Simulation summary

At the GFN1-xTB (tight binding) level, Bi$_2$Se [P-3m1, no. 164] ((10-10) biaxial strain, ε = +2.4%) shows an average volume per atom of 29.5 Å³ per atom. According to EAM (force field), Ni [P6$_3$/mmc, no. 194] has an average volume per atom of 10.9 Å³ per atom. When Ni (Fm-3m) is measured, the volume is 10.94 Å³/atom (293 K, diffraction). According to r2SCAN meta-GGA, In$_3$Ga$_3$PAs$_5$ [Pmm2, no. 25] (+0.75% [001] uniaxial strain) has an average volume per atom of 25.1 Å³ per atom. According to rev-vdW-DF2, GaB$_5$N$_6$ [P-62m, no. 189] ((11-20) biaxial strain, ε = -2.4%) has an average volume per atom of 9.3 Å³ per atom. At the GFN1-xTB (tight binding) level, SnSiGe2 [R3m] shows an average volume per atom of 25.3 Å³ per atom. At the GGA-PBE level, SnSiO$_4$ [I-4m2, no. 119] shows an average volume per atom of 11.6 Å³ per atom. According to GGA-PBE, VTa$_2$NbN$_4$ [P3m1, no. 156] (pressure: 4.5 GPa) has an average volume per atom of 12.3 Å³ per atom. At the PBE+D3(BJ) level, CsCdBr$_3$ [P6$_3$/mmc, no. 194] shows an average volume per atom of 34.5 Å³ per atom. Experimentally, CsCdBr3 (P63mc) has a volume of 34.87 Å³/atom (293 K, diffraction).